First-principles data

ZnInGeN3 (space group P21) by r2SCAN meta-GGA => atomic volume 12.7 A^3/atom
RbLi2Au4 (space group P4/mmm, tetragonal) by r2SCAN meta-GGA => atomic volume 21.2 A^3/atom
NaMn4Ge2 (space group P4/nmm, tetragonal) by r2SCAN meta-GGA => atomic volume 16.8 A^3/atom
InAlWO6 (space group P321, trigonal) by r2SCAN+rVV10 => atomic volume 10.8 A^3/atom
LaAg8Te6 (space group R-3, rhombohedral) by r2SCAN+rVV10 => atomic volume 26.2 A^3/atom
NaTi3Ru3AlTe (space group I-4m2, tetragonal) by r2SCAN meta-GGA => atomic volume 17.7 A^3/atom
SrRh3O6 (space group C2/m, monoclinic) by r2SCAN meta-GGA => atomic volume 13.8 A^3/atom
Sb4As2Te3 (space group P-3m1, trigonal) by r2SCAN+D4 => atomic volume 29.6 A^3/atom
InPaO3 (space group Pm-3m, cubic) by r2SCAN meta-GGA => atomic volume 16.8 A^3/atom
LiAl5Te4 (space group I-4, tetragonal) by r2SCAN+rVV10 => atomic volume 29.4 A^3/atom
K7Mo3O13 (space group P1) by r2SCAN+U => atomic volume 18.8 A^3/atom
Rh4CuCd5 (space group P4/m, tetragonal) by r2SCAN meta-GGA => atomic volume 16.1 A^3/atom
WO3 (space group P6_3cm, hexagonal) by r2SCAN+U => atomic volume 15.1 A^3/atom [lab value: WO3 (P21/c): volume = 13.24 Å³/atom (diffraction)]
MgAl2Te4 (space group Aem2, orthorhombic) by r2SCAN+rVV10 => atomic volume 32.2 A^3/atom
KTeOF5 (space group P4/nmm, tetragonal) by r2SCAN meta-GGA => atomic volume 17.8 A^3/atom
Ge3N4 (space group P63/m) by r2SCAN meta-GGA => atomic volume 12.8 A^3/atom